Simulation summary

WC run on ordered InSb0.5P0.5 (P-4m2) finished: energy of formation = -0.1 eV/atom
PBE run on Mn5CoSb9 (P4/n) finished: lattice constant a = 8.817 Å, lattice constant c = 7.989 Å
RPBE run on AgTi2 (I4/mmm), under 1.5 GPa finished: volume = 18 Å³/atom
SCAN run on AlGaSc2O6 (R3) (remark: doubtful) finished: mean electron mass = 0.83 m_e
LDA run on Mg4VN4 (P-43m) (remark: doubtful: it includes the strain energy of another functional's geometry) finished: energy of formation = -0.6 eV/atom
PBEsol run on Co5Y (P6/mmm), (0001)-plane biaxial strain: +2.25% finished: lattice constant a = 4.947 Å, lattice constant c = 3.824 Å, density = 7.859 g/cm³, mean distance to the nearest neighbour = 2.465 Å, shortest distance from Y to its first shell of neighbours = 2.856 Å, longest distance from Y to its first shell of neighbours = 3.126 Å; vs experiment: unstrained Co5Y (CaCu5 type, P6/mmm): density 7.618 g/cm³ (X-ray density); unstrained Co5Y (P6/mmm): a = 4.935, c = 3.964 Å
PBE run on BiCuS2 (P3m1), under 4 GPa finished: volume = 22 Å³/atom; vs experiment: BiCuS2 (Pnma) at ambient pressure: volume 21.81 Å³/atom (diffraction)
PBE0@PBE run on ZrAl2SrO6 (R32), under 12 GPa finished: calculated band gap = 6.3 eV